Crystal; Space group; Functional; Remark; Formation energy [eV/atom]; experimental value
monoclinic CaSi₂O₅; -; MS2; -; -2.93; CaSi2O5 (P-1): formation enthalpy -2483 kJ/mol, or -3.217 eV per atom (by high-temperature oxide melt calorimetry)
cubic NiCr₂O₄; -; vdW-DF-cx; -; -1.67; formation enthalpy -1375.7 kJ/mol, or -2.0369 eV/atom (cubic, 298 K)
rock-salt NaCl; Fm-3m; r2SCAN meta-GGA; -; -2.10; formation enthalpy -411.26 kJ/mol (halite, 298.15 K)
K₂Au₂SnS₄; P-1; PBE0; it relaxed far from the starting structure; -0.79; -
β-GeS₂; P2₁/c; vdW-DF3-opt2; -; -0.33; formation enthalpy -125 kJ/mol (at 298 K, by fluorine bomb calorimetry)
rock salt HfN; -; HSE06+D3; -; -1.94; formation enthalpy -88.2 kcal/mol (B1, 298 K)
Ag₂Nb(S₂)(P₂S₆); Pnma; PBE+D3; -; -0.40; -
cubic elpasolite Cs₂KMnF₆; -; HSE06 hybrid DFT; -; -2.90; -
CaC₂; I4/mmm; PBE+D3; -; 0.00; formation enthalpy -59.8 kJ/mol (C11, 298 K)
CsSc(SeO3)2; Pnma; LAK; -; -1.93; -
orthorhombic GdMnO₃; -; revPBE+D3; -; -2.61; -
NaB₃O₅; P2₁/c; DFT (PBE); -; -2.39; formation enthalpy -2299.1 kJ/mol (monoclinic, 298 K)
Ni₃B; Pnma; PBE0; -; -0.15; formation enthalpy -88.9 kJ/mol, or -0.23 eV/atom (orthorhombic, 298 K)
LuNi2B2C; I4/mmm; r2SCAN meta-GGA; -; -0.55; -
delta-NbNi₃; -; r2SCAN-L; -; -0.28; formation enthalpy -130 kJ/mol (give or take 0.049, by calorimetry)
tetragonal CsAuCl₃ perovskite; I4/mmm; HSE06 hybrid DFT; -; -1.12; -
H₃PO₄; P2₁/c; vdW-DF2; -; -1.47; formation enthalpy -306.2 kcal/mol (relative to white phosphorus)
K2Te; Fm-3m; r2SCANh; -; -1.25; -
Ba2BiFeS5; Pnma; HSE06, corrected for spin-orbit coupling; -; -1.36; -
ZrTe₃O₈; Ia-3; PBE+D3; -; -1.66; -
δ-NaAsSe₂; -; optB88-vdW; -; -0.58; -
scheelite-type SrMoO₄; -; HSE06+D3; -; -2.58; formation enthalpy -1561.1 kJ/mol (298 K)
D022 NbAl3; I4/mmm; revTPSS; -; -0.43; -
Ru₃Sn₇; Im-3m; PET-OMATPES (a learned potential that was trained on r2SCAN), at its own relaxed structure and not DFT's; -; -0.15; -